First-principles data

[r2SCAN] ZrSi2C3 (Imm2, #44), +1.5% uniaxial strain along [010]: volume per atom = 12 Å3/atom
[r2SCAN] GaSc2N3 (I4/mmm, #139), +1% biaxial strain in the (001) plane: volume per atom = 11 Å3/atom
[MACE-MPA-0 (machine-learned potential)] Sc4NSe3 (Cmmm, #65): formation enthalpy = -1.6 eV atom⁻¹
[LAK] La2MgSiO6 (R-3, #148): volume per atom = 11 Å3/atom
[PBEsol] MgBaPF (P4/nmm, #129): wavenumber of the lowest-lying optical phonon at the Brillouin zone centre (negative if imaginary) = 78.98 1/cm, isotropic average of the lattice thermal conductivity tensor at 300 K = 5.207 W/(m K), κ_L (⊥ c, 300 K) = 6.245 W/(m K), c-axis κ_lat at 300 K = 3.130 W/(m K), average lattice thermal conductivity of the isotopically pure crystal at 300 K = 5.274 W/(m K)
[PET-OMat-S (machine-learned potential)] RhNiMg4 (Cmmm, #65), -3% biaxial strain in the (010) plane, other dimensions held (remark: without LO-TO splitting): maximum zone-center phonon frequency (no LO-TO splitting) = 334 1/cm
[HSE12s] γ-LiBO2: theoretical electronic band gap = 9.6 eV; vs lab value: LiBO2 (P21/c): optical gap = 7.56 eV (vacuum-UV transmission cutoff)
[HSE06] Nb5Ta (C2/m, #12): volume per atom = 18 Å3/atom
[r2SCAN+D3(BJ)] HgCd4Te5 (R3m, #160): effective mass of electrons = 0.06 mₑ
[LDA] GaYRb2Br6 (R-3, #148): volume per atom = 33 Å3/atom
[r2SCAN] Ru (R-3m, #166): volume per atom = 14 Å3/atom; vs lab value: Ru (P63/mmc): volume = 13.57 Å³/atom (diffraction)
[r2SCAN] BeMgCsF5 (P1, #1) (remark: without LO-TO splitting): maximum zone-center phonon frequency (no LO-TO splitting) = 943 1/cm
[SevenNet-l3i5 (machine-learned potential)] CrRbS2 (R3m, #160): formation enthalpy = -0.9 eV atom⁻¹
[optB88-vdW] Re2SrBa2O8 (R-3m, #166) (remark: not the ground state): net magnetization = 0.3 μ_B/atom
[r2SCAN] TiSc2Se4 (Cmmm, #65), on the lattice of Sc2HfSe4: net magnetization = 0.2 μ_B/atom
[LDA] Ca2Al4SeS7 (Pm): effective mass of electrons = 0.87 mₑ